DFT results

AgAs<sub>2</sub>CsO<sub>6</sub> [No. 1] by HSE06 => computed lowest direct bandgap 3.66 eV
BaF2 [P-62m] by HSE06 => computed lowest direct bandgap 8.42 eV [observed: BaF2 (fluorite, Fm-3m): smallest direct gap = 11.0 eV (single crystal, Γ15-Γ1 interband transition, above exciton peak, reflection spectra)]
Ba2MgUO6 [Fm-3m] by HSE06 => computed lowest direct bandgap 4.05 eV, theoretical density 7.16 g/cm^3
ZnGaO(PO4) [C2/m] by HSE06 => computed lowest direct bandgap 5.25 eV
ordered Cd<sub>0.75</sub>Zn<sub>0.25</sub>S [No. 215] by r2SCANh => computed lowest direct bandgap 2.35 eV, theoretical density 4.65 g/cm^3, E<sub>hull</sub> (compound itself excluded from the hull) 14 meV atom⁻¹
anti-bixbyite beryllium phosphide by r2SCAN => computed lowest direct bandgap 1.22 eV
Cs2KAs [P63/mmc] by HSE06 => computed lowest direct bandgap 0.87 eV
cubic potassium magnesium chloride by r2SCAN+rVV10 => computed lowest direct bandgap 5.83 eV
BeF<sub>6</sub>Si [No. 225] by HSE06 => computed lowest direct bandgap 10.52 eV
BeLiN [No. 62] by HSE06 => computed lowest direct bandgap 2.97 eV
Tl2Hg3Te4 [C2/c] by HSE06 => computed lowest direct bandgap 1.31 eV [observed: optical gap = 0.9 eV (at an unstated temperature)]
AgCdF5 [P-1] by HSE06 => computed lowest direct bandgap 2.78 eV
TlLaHf2S6 [P21/m] by HSE06 => computed lowest direct bandgap 1.33 eV
HgTe<sub>2</sub>Tl<sub>2</sub> [No. 14] by HSE06 => computed lowest direct bandgap 1.08 eV
CrO<sub>4</sub>Sc [No. 141] by r2SCAN+U => computed lowest direct bandgap 0.55 eV
BrCs<sub>2</sub>F<sub>3</sub>Zn [No. 62] by r2SCAN+rVV10 => computed lowest direct bandgap 5.02 eV